Computed values

## rhombohedral Y4Ir3TaO14 (R-3m)
DFT-r2SCAN results
max. atomic moment: 0.26 Bohr magnetons
saturation magnetic polarisation J_s: 0.00 T
magnetic energy difference ΔE = E_other − E_FM (lowest-energy other order): -7 meV per magnetic atom

## orthorhombic ThCoH2 (Cmcm)
DFT-r2SCAN results
max. atomic moment: 1.30 Bohr magnetons
saturation magnetic polarisation J_s: 0.24 T
absolute value of the spin polarization at E_F: 55 %
magnetic energy difference ΔE = E_other − E_FM (lowest-energy other order): 36 meV per magnetic atom

## orthorhombic Ni7GeN (Pmma)
DFT-r2SCAN results
remark: the magnetic order is undecided
max. atomic moment: 0.87 Bohr magnetons
saturation magnetic polarisation J_s: 0.32 T
absolute value of the spin polarization at E_F: 45 %
magnetic energy difference ΔE = E_other − E_FM (lowest-energy other order): 0.0 meV per magnetic atom

## Hf3TaFe8 (P3m1)
DFT-r2SCAN results
max. atomic moment: 2.56 Bohr magnetons
saturation magnetic polarisation J_s: 1.04 T
absolute value of the spin polarization at E_F: 17 %
magnetic energy difference ΔE = E_other − E_FM (lowest-energy other order): 45 meV per magnetic atom
experiment: Hf3TaFe8 (P63/mmc): ordered moment 1.02 μB (for Fe, 2 K, neutron powder diffraction)

## monoclinic FeCo47Si23B (Pm)
DFT-r2SCAN results
max. atomic moment: 2.74 Bohr magnetons
saturation magnetic polarisation J_s: 0.62 T
absolute value of the spin polarization at E_F: 33 %
magnetic energy difference ΔE = E_other − E_FM (lowest-energy other order): 7 meV per magnetic atom

## orthorhombic ZrAs (zirconium monoarsenide) (Cmcm)
DFT-r2SCAN results
remark: the magnetic order is undecided
max. atomic moment: 0.10 Bohr magnetons
saturation magnetic polarisation J_s: 0.05 T
absolute value of the spin polarization at E_F: 13 %
magnetic energy difference ΔE = E_other − E_FM (lowest-energy other order): 1 meV per magnetic atom

## PbMn2O5 (P-1)
r²SCAN+U+rVV10 results
max. atomic moment: 2.59 Bohr magnetons
saturation magnetic polarisation J_s: 0.00 T
magnetic energy difference ΔE = E_other − E_FM (lowest-energy other order): -2 meV per magnetic atom

## hexagonal Tc2MnPd3 (P-62m)
DFT-r2SCAN results
max. atomic moment: 3.81 Bohr magnetons
saturation magnetic polarisation J_s: 0.00 T
absolute value of the spin polarization at E_F: 0.00 %
magnetic energy difference ΔE = E_other − E_FM (lowest-energy other order): -52 meV per magnetic atom

## triclinic Ba3BeV4(PO4)8 (P1)
r²SCAN+U results
remark: the magnetic order is undecided
max. atomic moment: 0.82 Bohr magnetons
saturation magnetic polarisation J_s: 0.07 T
magnetic energy difference ΔE = E_other − E_FM (lowest-energy other order): 0.0 meV per magnetic atom

## orthorhombic K2FeAlO4 (Pca2_1)
r²SCAN+U results
max. atomic moment: 3.79 Bohr magnetons
saturation magnetic polarisation J_s: 0.00 T
magnetic energy difference ΔE = E_other − E_FM (lowest-energy other order): -3 meV per magnetic atom

## V2Ga (P4/nmm)
DFT-r2SCAN results
max. atomic moment: 1.68 Bohr magnetons
saturation magnetic polarisation J_s: 0.28 T
absolute value of the spin polarization at E_F: 26 %

## tetragonal ScMn2Co2Ni2Sb3 (I-4m2)
DFT-r2SCAN results
remark: the magnetic order is undecided
max. atomic moment: 3.77 Bohr magnetons
saturation magnetic polarisation J_s: 0.74 T
absolute value of the spin polarization at E_F: 55 %
magnetic energy difference ΔE = E_other − E_FM (lowest-energy other order): 3 meV per magnetic atom

## orthorhombic ScMnCo (Cmcm)
DFT-r2SCAN results
max. atomic moment: 3.18 Bohr magnetons
saturation magnetic polarisation J_s: 0.97 T
absolute value of the spin polarization at E_F: 17 %
magnetic energy difference ΔE = E_other − E_FM (lowest-energy other order): 61 meV per magnetic atom

## orthorhombic Ti5B2O3 (Cmmm)
DFT-r2SCAN results
max. atomic moment: 0.78 Bohr magnetons
saturation magnetic polarisation J_s: 0.00 T
absolute value of the spin polarization at E_F: 0.00 %
magnetic energy difference ΔE = E_other − E_FM (lowest-energy other order): -114 meV per magnetic atom

## Co4IrPd4 (C2/m)
DFT-r2SCAN results
max. atomic moment: 2.21 Bohr magnetons
saturation magnetic polarisation J_s: 1.01 T
absolute value of the spin polarization at E_F: 59 %
magnetic energy difference ΔE = E_other − E_FM (lowest-energy other order): 40.3 meV per magnetic atom

## tetragonal KCo2Sb2 (I4/mmm)
r²SCAN+rVV10 results
max. atomic moment: 1.58 Bohr magnetons
saturation magnetic polarisation J_s: 0.00 T
absolute value of the spin polarization at E_F: 0.00 %

## Fe3B2 (P4/mbm)
DFT-r2SCAN results
max. atomic moment: 2.68 Bohr magnetons
saturation magnetic polarisation J_s: 1.90 T
absolute value of the spin polarization at E_F: 32 %
magnetic energy difference ΔE = E_other − E_FM (lowest-energy other order): 126 meV per magnetic atom

## Zr6AlC4 (Cmcm)
DFT-r2SCAN results
remark: the magnetic order is undecided
max. atomic moment: 0.05 Bohr magnetons
saturation magnetic polarisation J_s: 0.02 T
absolute value of the spin polarization at E_F: 4 %

## Fe2Co3Pd5 (P4/mmm)
DFT-r2SCAN results
max. atomic moment: 3.00 Bohr magnetons
saturation magnetic polarisation J_s: 1.15 T
absolute value of the spin polarization at E_F: 68 %
magnetic energy difference ΔE = E_other − E_FM (lowest-energy other order): 5 meV per magnetic atom

## MoSi7Se8S8 (P1)
r²SCAN+rVV10 results
remark: the magnetic order is undecided
max. atomic moment: 1.17 Bohr magnetons
saturation magnetic polarisation J_s: 0.04 T
magnetic energy difference ΔE = E_other − E_FM (lowest-energy other order): -1 meV per magnetic atom

## orthorhombic CsCa3O (Cmcm)
DFT-r2SCAN results
remark: the magnetic order is undecided
max. atomic moment: 0.07 Bohr magnetons
saturation magnetic polarisation J_s: 0.00 T
absolute value of the spin polarization at E_F: 0.00 %

## triclinic Cs15Na5CoMo9O40 (P1)
r²SCAN+U results
remark: the magnetic order is undecided
max. atomic moment: 0.54 Bohr magnetons
saturation magnetic polarisation J_s: 0.01 T
magnetic energy difference ΔE = E_other − E_FM (lowest-energy other order): 0.0 meV per magnetic atom

## triclinic AgZn2(AsO4)2 (P-1)
DFT-r2SCAN results
max. atomic moment: 0.47 Bohr magnetons
saturation magnetic polarisation J_s: 0.00 T
magnetic energy difference ΔE = E_other − E_FM (lowest-energy other order): -5 meV per magnetic atom

## trigonal Ni2Pt7 (P-31m)
DFT-r2SCAN results
max. atomic moment: 1.25 Bohr magnetons
saturation magnetic polarisation J_s: 0.00 T
absolute value of the spin polarization at E_F: 0.00 %
magnetic energy difference ΔE = E_other − E_FM (lowest-energy other order): -21 meV per magnetic atom